* tetragonal intermetallic Ca3Hg2 (P4/mbm), (100) slab, 16.7 Å film: DFT-PBE (remark: doubtful: it includes the strain energy of another functional's geometry) surface energy 0.71 J/m²
* 15R-zinc sulfide: PET-OMAD-S (machine-learned potential) volume 19.2 Å³ per atom [experiment: volume 19.85 Å³/atom (15-layer polytype, diffraction)]